Simulation summary

compound & symmetry & system & functional & remark & result & lab value \\
\hline
Ti2RhAl3 & Pmm2 & - & DFT-PBEsol & - & energy of formation -0.55 eV per atom & - \\
Y₃TlZnP₄ & P4̄3m & (001) biaxial strain, ε∥ = +1.6%, ε⊥ = 0 & DFT-r2SCAN & - & theoretical smallest direct gap 2.008 eV & - \\
LiMg₂Pt & Fm3̄m & - & DFT-PBEsol & - & lattice constant a 6.366 Å; density 6.454 g/cm³; mean distance to the nearest neighbour 2.756 Å; shortest distance from Pt to its first shell of neighbours 2.756 Å; longest distance from Pt to its first shell of neighbours 2.756 Å & - \\
GaB₄P₅ & Cm & (001) biaxial strain, ε = +2.4% & GFN1-xTB (tight binding) & - & volume 14.3 Å³ per atom & - \\
anatase titanium dioxide & I4₁/amd & - & GFN1-xTB (tight binding) & doubtful & mean electron mass 1.04 electron masses & electron mass 1 m_e (anatase, smallest effective mass, slightly oxygen-deficient) \\
C15 YIr₂ & - & - & DFT-PBEsol & - & volume 17.5 Å³ per atom & volume 17.58 Å³/atom (diffraction) \\
cubic perovskite cesium lead fluoride & - & (001) biaxial strain, ε = -1% & WC & - & energy relative to the unstrained cell 1.432 meV/atom; mean in-plane stress, positive in tension -1.043 GPa & - \\
PbSi₃Ge₄ & P3m1 & (0001) biaxial strain, ε = -1.5% & MACE-MPA-0 (machine-learned potential) & - & volume 23.6 Å³ per atom & - \\